tetragonal As2S2SnTe2 (space group I-4m2) | MACE-MPA-0 (machine-learned potential) | heat of formation: 0.1 eV per atom
cubic cesium bromide (space group F-43m) | LDA (remark: doubtful: it includes the strain energy of another functional's geometry) | ΔE relative to the B1 phase: 154.7 meV atom⁻¹
GeSb2Se2Te2, sheet, +2% uniaxial strain in its plane, at right angles to a shortest lattice vector, other dimensions held | rVV10 (remark: doubtful) | EA: 4.3 eV
MgAu2CrF7 (space group Imma) | PBE+U | total magnetic moment per atom: 0.3 Bohr magnetons per atom
tetragonal ordered Sn0.5Si0.5C (space group P-4m2), +3% biaxial strain in the (110) plane | PBE | average volume per atom: 14 Å^3/atom
hexagonal ordered InGa0.5Al0.5O3 (space group P-6m2), -2.25% biaxial strain in the (0001) plane, other dimensions held | PBE0@PBE | theoretical bandgap energy: 4.3 eV
tetragonal barium indium niobate (space group P4/mmm), -0.5% biaxial strain in the (001) plane | PBE | unit cell dimension a: 4.149 Å | c-axis lattice parameter: 8.556 Å | density: 6.521 g/cc | mean nearest-neighbour (NN) spacing: 2.195 Å | smallest first-neighbour distance of indium: 2.074 Å | maximum first-shell bond length around indium: 2.334 Å
TiSi2 (space group Fm-3m) | PBE | average volume per atom: 18 Å^3/atom; vs experiment: TiSi2 (Fddd): volume = 14.14 Å³/atom (diffraction)